Computed values

formula, space group, case, method, remark, result, experimental value
PtMoSeTe3, -, sheet, HSE06 hybrid DFT, doubtful: this k-mesh is coarse for a metal, work function φ 4.39 eV, -
GdAlPb, Cmcm, -, PBE+U, -, lattice parameter a 4.827 angstrom; unit-cell parameter b 8.556 angstrom; unit cell dimension c 15.02 angstrom, -
TaNF, Cmmm, -, DFT (PBE), -, computed electronic band gap 0.00 eV, -
alpha-Y, -, "+1.5% uniaxial strain along [11-20], other dimensions held", DFT-LDA, -, computed electronic band gap 0.00 eV, "unstrained Y (α, P63/mmc): band gap = 0 eV (a metal, no gap)"
Pt2In3Sn, R3m, -, DFT (PBE), -, computed electronic band gap 0.00 eV, -
ScIn2AlO6, Cm, +2% biaxial strain in the (010) plane, r2SCAN+D3(BJ), -, V/N 12.0 Å³ per atom, -
rock-salt NbN, -, -, PET-OMat-S (machine-learned potential), without LO-TO splitting, highest optical phonon frequency at Γ 329 1/cm, -
CaMn2PAs, P3m1, -, DFT (PBE), -, formation energy from the elements -0.69 eV atom⁻¹, -
MnCo3, Pm-3m, -, MACE-MPA-0 (machine-learned potential), -, V/N 11.2 Å³ per atom, -
SnGe2, P-6m2, -1% biaxial strain in the (0001) plane, DFT (PBE), -, out-of-plane strain normal to (0001) 0.311 %, -
Mg2Cd4S3Se3, P3m1, at 4 GPa, GLLB-SC, -, conduction-band effective mass 0.20 m_e, -
Pb3Zn2S4Se, R3m, -, MACE-MPA-0 (machine-learned potential), -, V/N 25.9 Å³ per atom, -
WSeS, P-3m1, -, r2SCAN meta-GGA, -, computed electronic band gap 0.93 eV, "WSeS (P3m1): optical gap = 1.89 eV (film, 1 layer, 4 K, reflectance contrast and photoluminescence)"
Zn4Sn2SiGeN8, P1, -2% biaxial strain in the (001) plane, DFT (PBE), -, V/N 12.2 Å³ per atom, -
TaNbMo2Co8, P3m1, +2% uniaxial strain along [1-100], MACE-MPA-0 (machine-learned potential), -, "energy relative to the unstrained structure 3.735 meV/atom; uniaxial stress (+ tensile, − compressive) 4.777 GPa", -
La2FeAlO6, P4/mmm, -, AM05, -, magnetic moment per atom 0.24 μB/atom, -
Hf2Ta3N5, R-3m, -, DFT (PBEsol), -, V/N 10.8 Å³ per atom, -
wurtzite MgTe, P63mc, +0.8% biaxial strain in the (11-20) plane, DFT (PBE), -, V/N 34.7 Å³ per atom, unstrained MgTe (P63mc): volume = 32.42 Å³/atom (diffraction)
TiMoCo, Amm2, -, DFT (PBE), -, V/N 14.6 Å³ per atom, -
MgGeO2, C2/m, at 3 GPa, DFT-LDA, -, computed lowest direct bandgap 2.603 eV, -
OsSb2, Pnnm, -, DFT (PBEsol), -, computed lowest direct bandgap 0.774 eV, -
K2TaNbO6, P4/mmm, +1% biaxial strain in the (110) plane, DFT (PBEsol), -, lowest zone-center optical phonon frequency (negative if imaginary) -178.1 1/cm, -
HfZrTiN3, C2, -, DFT (PBEsol), -, lattice parameter a 5.435 angstrom; unit-cell parameter b 9.407 angstrom; unit cell dimension c 3.135 angstrom; theoretical density 9.116 g cm⁻³; mean nearest-neighbour (NN) spacing 2.189 angstrom, -
Hf4S2Se3Te3, P3m1, +2% uniaxial strain along [1-100], PBE+D3(BJ), -, "density of states N(E) averaged over approximately E_F ± 0.4 eV 0.185 states/eV per atom; energy relative to the unstrained structure 2.618 meV/atom; uniaxial stress (+ tensile, − compressive) 1.773 GPa", -